First-principles data

With PBEsol, we obtain for GaMoSb (I4mm, No. 107) (at the lattice parameters of MoAlSb) (remark: doubtful) a resistivity at 300 K of 38.0 μΩ cm.
With PBEsol, we obtain for Hg2SiSe4 (I-4) an elastic constant C33 of 42.28 GPa, an elastic constant C44 of 20.87 GPa, a highest zone-centre vibration of the computed cell of 415.1 cm⁻¹, a Poisson's ratio (Hill average) of 0.278, a longitudinal speed of sound in a polycrystal of 2.932 km/s and a transverse speed of sound in a polycrystal of 1.627 km/s.
With vdW-DF3-opt1, we obtain for ordered SnSi$_{0.5}$Ge$_{0.5}$Se$_3$ (R3, No. 146) a theoretical band gap of 0.00 eV.
Calculations on V$_2$LuLaO$_8$ (I$\bar{4}$m2, No. 119) (+0.5% isotropic strain within the (001) plane) with rMS-RPBEl yield a volume of 14.5 Å³ per atom.
Calculations on Sn3Si4C3 (R3m) with PBEsol (remark: without LO-TO splitting) yield a top optical phonon of 834 cm⁻¹.
Calculations on FeC$_2$N$_2$S$_2$ (C2/m, No. 12) (uniaxial [100] strain of +0.75%) with r²SCAN (remark: not the ground state) yield a largest spin moment on one atom of 3.397 μB. Experiment gives unstrained FeC2N2S2 (C2/m) an ordered moment of 4.95 μB (for Fe, 10 K, neutron powder diffraction).
With LDA, we obtain for Ni3Al2Sn (P-3m1) a density of states within about 0.2 eV of the Fermi level of 0.308 states/eV per atom.
Calculations on InGa2Al2P5 (I-4m2) with GFN1-xTB (tight binding) yield a shear modulus (Hill average) of 35.66 GPa, a Young's modulus (Hill average) of 91.71 GPa, an elastic constant C11 of 124.6 GPa, an elastic constant C12 of 33.28 GPa, an elastic constant C13 of 55.97 GPa and an elastic constant C33 of 102.2 GPa.
With r²SCAN, we obtain for V3Fe5 (R32) (remark: doubtful) a volume of 12.3 Å³ per atom.
Calculations on AgNaS (Cmme, No. 67) with HSE06 yield a theoretical band gap of 3.14 eV.
With optB88-vdW, we obtain for PdNi$_2$Ir$_3$Sc$_6$ (Cmmm, No. 65) a density of states within about 0.4 eV of the Fermi level of 0.577 states/eV per atom.
With r2SCAN+SOC, we obtain for W8Hg (I4/mmm) a density of states within about 0.2 eV of the Fermi level of 0.541 states/eV per atom.
Calculations on AlCd$_2$NaS$_4$ (I$\bar{4}$2m, No. 121) with HSE06 yield a mean electron mass of 0.23 electron masses.
With r²SCAN, we obtain for MgTe (F$\bar{4}$3m, No. 216) (uniaxial [001] strain of -1%) a volume of 33.7 Å³ per atom. Measurements on unstrained MgTe (P63mc) find a volume of 33.00 Å³/atom (diffraction).
Calculations on ordered LiSrP$_{0.5}$As$_{0.5}$ (P$\bar{6}$m2, No. 187) with PBEsol yield a volume of 22.3 Å³ per atom.
Calculations on FeCrNb$_2$ (Fm$\bar{3}$m, No. 225) with v2-sregTM yield a density of states within about 0.2 eV of the Fermi level of 0.566 states/eV per atom.
Calculations on Ag$_3$Te$_2$ (P$\bar{3}$m1, No. 164) with HISS yield a density of states within about 0.2 eV of the Fermi level of 0.376 states/eV per atom.
With PET-MAD-S 1.6 (machine-learned potential), we obtain for ZrHf$_2$N$_2$ (R$\bar{3}$m, No. 166) a shear modulus (Hill average) of 108.9 GPa, a Young's modulus (Hill average) of 272.1 GPa, an elastic constant C11 of 326.0 GPa, an elastic constant C12 of 88.38 GPa, an elastic constant C13 of 115.0 GPa and an elastic constant C33 of 341.0 GPa.
With WC, we obtain for CdCs$_2$Cl$_2$Br$_2$ (I4/mmm, No. 139) a volume of 35.2 Å³ per atom.
Calculations on RhPt2Zn (Cmmm) (-1.5% biaxial strain in the (001) plane) with HSE06 yield a volume of 14.1 Å³ per atom.
With r²SCAN, we obtain for Al$_2$NP (P3m1, No. 156) a lattice constant a of 3.463 Å, a lattice constant c of 5.755 Å, a density of 2.749 g/cm³, a mean distance to the nearest neighbour of 2.022 Å, a shortest distance from Al to its first shell of neighbours of 1.893 Å and a longest distance from Al to its first shell of neighbours of 2.058 Å.
Calculations on Al$_2$CO (I$\bar{4}$2d, No. 122) with PBEsol yield an elastic constant C13 of 121.4 GPa, an elastic constant C33 of 263.8 GPa, an elastic constant C44 of 121.1 GPa and a Poisson's ratio (Hill average) of 0.290.
With PBEsol, we obtain for Na2Te5 (C2/m) a volume of 32.3 Å³ per atom.
With r²SCAN, we obtain for VNbO$_5$ (Ama2, No. 40) (remark: doubtful: the cells may differ in a second way, such as a distortion that only some of them made, so their differences needn't come from the stated change) a highest zone-centre vibration of the computed cell of 1053 cm⁻¹.
Calculations on Al$_2$CuRu (P6$_3$mc, No. 186) with MACE-MPA-0 (machine-learned potential) (remark: without LO-TO splitting) yield a top optical phonon of 351 cm⁻¹.
With r²SCAN, we obtain for VW$_3$Se$_4$Te$_4$ (Pmm2, No. 25) a density of states within about 0.4 eV of the Fermi level of 0.272 states/eV per atom.
With PET-OMat-S (machine-learned potential), we obtain for Cu2MgSiTe3Se (Cm, No. 8) a lowest optical phonon at the zone centre (negative if imaginary) of 45.43 cm⁻¹.
Calculations on CuSbTe$_2$ (Pnma, No. 62) with PBEsol yield a volume of 27.8 Å³ per atom.
Calculations on GaAl3As2PSb (Pm) (-0.5% biaxial strain in the (001) plane) with HSE06 (remark: without LO-TO splitting) yield a top optical phonon of 415 cm⁻¹.
Calculations on 2H-NbSe$_2$ ([1$\bar{1}$00], [0001] shear strain component = +4.5%) with HSE06+D3(BJ) (remark: without LO-TO splitting) yield a top optical phonon of 327 cm⁻¹.
With PBEsol+D3(BJ), we obtain for AuCsF$_6$ (R$\bar{3}$m, No. 166) (-1% isotropic strain within the (0001) plane) a volume of 17.5 Å³ per atom.
With PBEsol, we obtain for AgInSn2 (Pmm2) (remark: without LO-TO splitting) a top optical phonon of 110 cm⁻¹.